| Formula | Space group | Case | Method | Remark | Average volume per atom [Å³ per atom] | measured |
|---|---|---|---|---|---|---|
| trigonal S3 Se3 Sn2 Zr1 | P3m1 | ε_biax = +1% in the (0001) plane | r2SCAN+D3(BJ) | - | 24.9 | - |
| Ni2AuIn | P4/mmm | - | rev-vdW-DF2 | - | 14.6 | - |
| hexagonal C1 S1 Sc2 | P63/mmc | - | vdW-DF-cx | - | 15.1 | - |
| Co2NiRu5 | I4/mmm | - | r2SCAN+rVV10 | - | 12.4 | - |
| tetragonal Ga1 In1 Os1 | I4mm | - | r²SCAN | - | 16.4 | - |
| tetragonal Ga2 Mn4 Ta1 V1 | I4/mmm | - | GGA-PBEsol | doubtful | 12.5 | - |
| trigonal ordered PbGe0.75Sn0.25 | P3m1 | - | MACE-MPA-0 (machine-learned potential) | - | 33.7 | - |
| trigonal Cd5 Mg1 Se3 Te3 | P3m1 | - | r²SCAN | - | 31.7 | - |
| CH2ClF | P21 | at 1 GPa | r2SCAN+D3(BJ) | - | 11.8 | CH2ClF (P21) at ambient pressure: volume = 13.39 Å³/atom (30 K, diffraction) |
| tetragonal Ge1 O4 Zr1 | I41/amd | ε_biax = -1% in the (001) plane | optB88-vdW | - | 12.0 | unstrained Ge1 O4 Zr1 (I41/a): volume = 10.41 Å³/atom (diffraction) |
| rhombohedral Ba1 Cu2 Ni1 | R-3m | - | SevenNet-0 (machine-learned potential) | - | 21.1 | - |
| rhombohedral Bi1 Mg4 P2 Rb1 | R-3m | - | SOGGA | - | 26.4 | - |
| trigonal Al1 Ga1 In1 P3 | P3m1 | ε_biax = +1.5% in the (0001) plane | GFN1-xTB (tight binding) | - | 23.7 | - |
| MgAlIn2 | F222 | - | HSE12 | - | 22.2 | - |
| orthorhombic ordered Hf0.5Zr0.5Pd2 | Cmmm | - | r2SCAN+SOC | - | 17.0 | - |
| rhombohedral In1 P1 Y2 | R-3m | - | LAK | - | 27.3 | - |